DFT results

We ran r2SCAN+rVV10 on rhombohedral ZnGe2Se (01-18) (R3m, #160) (remark: may be polar) and found that its surface energy γ is 0.86 J/m2.
When tetragonal Ba4NiO5 (P4/nmm, #129) is calculated with r2SCAN, the shear modulus μ is 39 GPa and the E-modulus is 102 GPa.
When Fe2TiO5 (Cmcm) is measured, the refractive index is 2.39 (pseudobrookite, at 589 nm). We ran HSE06, on the structure from r2SCAN+U, of the electrons alone, at long wavelengths on pseudobrookite Fe2TiO5 and found that its refractive index n is 2.276 and its refractive index anisotropy (Δn) is 0.046.
We ran r2SCAN on alpha-WB (112) (I41/amd, #141) and found that its surface energy γ is 2.43 J/m2.
We ran HSE06 on monoclinic Cu2HfTe3 (C2/m, #12) and found that its calculated minimum vertical gap between the valence and conduction bands is 0.71 eV.
When monoclinic Zn3SiO5 (P21, #4) is calculated with r2SCAN, the atomic volume is 12.3 Å³/atom.
In experiments on ZrSe2 (P-3m1), the cohesive energy is 5.09 eV per atom (heats of formation). In experiments on ZrSe2 (hexagonal, P-3m1), the density is 5.48 g/cm³. When rhombohedral ZrSe2 (R-3m, #166) is calculated with r2SCAN+rVV10, the density ρ is 5.23 g/cc, the formation energy with respect to competing phases is 10 meV/atom and the atomization energy per atom is 5.35 eV/atom.
In experiments on ZrZn (Pm-3m), the volume is 18.56 Å³/atom (diffraction). When cubic ZrZn (Pm-3m, #221) is calculated with r2SCAN, the atomic volume is 18.4 Å³/atom.
When Mg2NbN3 (Cmcm) (no spin) is calculated with r2SCAN, the density ρ is 4.15 g/cc and the atomization energy per atom is 5.26 eV/atom.
Experiment gives GeSe (orthorhombic layered, Pnma) a smallest direct gap of 1.21 eV (300 K, photoreflectance). When orthorhombic GeSe (Pca21, #29) is calculated with r2SCAN+D4, the calculated minimum vertical gap between the valence and conduction bands is 1.23 eV.
When cubic B4As3P (P-43m, #215) is calculated with G0W0 from r2SCAN (with r2SCAN's spin-orbit coupling added), the calculated spin-orbit-corrected G0W0 minimum direct gap is 2.15 eV and the lowest direct bandgap relative to the fundamental bandgap (one-shot GW with spin-orbit interaction) is 0.15 eV.
We ran r2SCAN on triclinic GaHf3Zr3TaO16 (P1, #1) and found that its magnetic moment is 0.00 μB/atom.
We ran r2SCAN on trigonal CoCuAl3 (P-3m1, #164) and found that its magnetic moment is 0.00 μB/atom.
We ran r2SCAN on hexagonal Y2Re3In (P63/mmc, #194) and found that its atomic volume is 19.6 Å³/atom.
When orthorhombic ZnSnN2 (Pna21) (temperature: 300) is calculated with r2SCAN, the phonon thermal conductivity along the c axis at 300 K from r2SCAN Boltzmann transport calculations is 45.52 W/(m·K) and the relative increase in r²SCAN κ_lat at T = 300 K on removing phonon-isotope scattering is 16.8 %.
We ran r2SCAN on cubic Li3HTe (Pm-3m, #221) (temperature: 300) and found that its phonon thermal conductivity along the c axis at 300 K from r2SCAN Boltzmann transport calculations is 2.16 W/(m·K).
When orthorhombic HfRhBi (Pnma, #62) is calculated with r2SCAN+rVV10, the magnetic moment is 0.00 μB/atom.
We ran r2SCAN on IrBi2 (P21/c) and found that its visible light transmittance of a film 10 nm thick is 16 %, its LSPR quality factor −ε′/ε″ (λ = 633 nm) is 0.00, its power reflection coefficient at 633 nm is 52 %, its difference in reflectivity between polarization directions at a wavelength of 633 nm is 5 points, its imaginary part of the interband dielectric function averaged over 800–2500 nm is 29.8 and its volume-normalized absorption cross-section of a small spherical particle in water, averaged over λ = 700–1350 nm is 3.3 μm² per μm³.
We ran HSE06 on tetragonal Sc2IrO6 (P42/mnm, #136) and found that its calculated band gap Eg is 1.52 eV.
When orthorhombic Mg6TaO8 (Cmme, #67) (gap: G0W0, wavelength: 589, thickness: 500) is calculated with G0W0 from r2SCAN, the calculated G0W0 band gap to which the spectrum is shifted is 2.42 eV and the calculated electronic energy gap Eg in the G0W0 approximation is 2.42 eV.
Experiment gives AlSb (phase not stated) an ionisation energy of 5.22 eV (photothreshold). We ran r2SCAN+rVV10 on wurtzite AlSb (10-10) (P63mc, #186) and found that its E_vac − E_VBM is 5.05 eV.
When orthorhombic CsYHf2Te6 (Cmc21, #36) is calculated with a learned potential, on a structure that the potential relaxed and DFT didn't, the equilibrium volume V0 from ML force field relaxation only (no DFT relaxation) is 40.79 Å³/atom, the MLFF formation energy E_form of the MLFF-optimised structure without DFT re-optimisation is -1.232 eV/atom and the ΔE_MLIP vs. competing phases (MLIP-relaxed, not DFT-relaxed) is 28 meV/atom.
We ran Boltzmann equation in r2SCAN+U on tetragonal NiPd4O5 (P42/m, #84) (temperature: 300) and found that its mean relative phonon linewidth at 300 K (BTE, r2SCAN+U) is 0.50 % and its relative contribution of phonon coherences to the lattice thermal conductivity at 300 K (BTE, r2SCAN+U) is 1.00 %.
When hexagonal Ta2Fe3Co (P63/mmc, #194) is calculated with r2SCAN, the hyperbolic bandwidth is 0.00 eV, the chroma C* is 2, the lightness L* is 82, the a* (CIE 1976 L*a*b*) is -1, the b* (yellowness/blueness) is 2 and the smallest principal plasma frequency ħω_p is 2.88 eV.